First-principles data

* Ba2F6OTi (Cc, No. 9): HSE06 (remark: without LO-TO splitting) maximum zone-center phonon frequency (no LO-TO splitting) 944 1/cm
* F5GaMg (C2/c, No. 15): r2SCAN0 (remark: without LO-TO splitting) maximum zone-center phonon frequency (no LO-TO splitting) 714 1/cm
* MoO5P (P4/n, No. 85): r2SCAN+U+rVV10 (remark: without LO-TO splitting) maximum zone-center phonon frequency (no LO-TO splitting) 1143 1/cm
* Cs3F8V (P63mc, No. 186): r2SCAN+U (remark: without LO-TO splitting) maximum zone-center phonon frequency (no LO-TO splitting) 598 1/cm
* AlCdSbTe (R3m, No. 160): HSEsol (remark: without LO-TO splitting) maximum zone-center phonon frequency (no LO-TO splitting) 311 1/cm
* AsInTeZn (R3m, No. 160): r2SCANh (remark: without LO-TO splitting) maximum zone-center phonon frequency (no LO-TO splitting) 228 1/cm
* CaHo2ZrN4 (Fmm2): r2SCAN (remark: without LO-TO splitting) maximum zone-center phonon frequency (no LO-TO splitting) 537 1/cm
* AgTbTe2 (P-421m, No. 113): r2SCANh (remark: without LO-TO splitting) maximum zone-center phonon frequency (no LO-TO splitting) 151 1/cm
* Ba3O7Sn2 (I4/mmm, No. 139): r2SCANh (remark: without LO-TO splitting) maximum zone-center phonon frequency (no LO-TO splitting) 671 1/cm
* dolomite-type B2MgO6Sn: r2SCAN (remark: without LO-TO splitting) maximum zone-center phonon frequency (no LO-TO splitting) 1247 1/cm
* ZnMnFe4O8 (F-43m): r2SCAN+U (remark: without LO-TO splitting) maximum zone-center phonon frequency (no LO-TO splitting) 648 1/cm
* Ga2MgTe4 (I-4, No. 82): HSEsol (remark: without LO-TO splitting) maximum zone-center phonon frequency (no LO-TO splitting) 257 1/cm
* pyrochlore Cd2O7Sb2: HSE06 (remark: without LO-TO splitting) maximum zone-center phonon frequency (no LO-TO splitting) 846 1/cm
* Rb2Sb4S7 (P21/c): r2SCAN+rVV10 (remark: without LO-TO splitting) maximum zone-center phonon frequency (no LO-TO splitting) 349 1/cm
* F2KMg2NaO10Si4 (C2/m, No. 12): PBEsol (remark: without LO-TO splitting) maximum zone-center phonon frequency (no LO-TO splitting) 1118 1/cm
* beta-FeMoO4 (C2/m, No. 12): r2SCAN+U (remark: without LO-TO splitting) maximum zone-center phonon frequency (no LO-TO splitting) 953 1/cm [expt.: FeMoO4 (C2/m): highest zone-centre phonon 926 cm⁻¹ (nanostructure, Raman)]
* BiO4Y (P21/c, No. 14): r2SCANh (remark: without LO-TO splitting) maximum zone-center phonon frequency (no LO-TO splitting) 698 1/cm
* Bi2O7Te2 (C2/m, No. 12): HSE06 (remark: without LO-TO splitting) maximum zone-center phonon frequency (no LO-TO splitting) 748 1/cm
* LaO6RuSrZn (Pc, No. 7): r2SCAN (remark: without LO-TO splitting) maximum zone-center phonon frequency (no LO-TO splitting) 709 1/cm
* BaTi4O9 (Pmmn): r2SCANh (remark: without LO-TO splitting) maximum zone-center phonon frequency (no LO-TO splitting) 900 1/cm [expt.: highest zone-centre phonon 847 cm⁻¹ (polycrystal, 295 K, Raman)]
* pyrochlore Gd2Hf2O7: r2SCAN (remark: without LO-TO splitting) maximum zone-center phonon frequency (no LO-TO splitting) 790 1/cm [expt.: highest zone-centre phonon 767 cm⁻¹ (powder, Raman)]
* In2O5Si (C2/c, No. 15): HSE06 (remark: without LO-TO splitting) maximum zone-center phonon frequency (no LO-TO splitting) 1020 1/cm
* AlGd3O6 (Cmc21, No. 36): r2SCAN+rVV10 (remark: without LO-TO splitting) maximum zone-center phonon frequency (no LO-TO splitting) 750 1/cm
* CaO (F-43m, No. 216): HSE06 (remark: without LO-TO splitting) maximum zone-center phonon frequency (no LO-TO splitting) 378 1/cm [expt.: CaO (Fm-3m): highest zone-centre phonon 295 cm⁻¹ (infrared dielectric response)]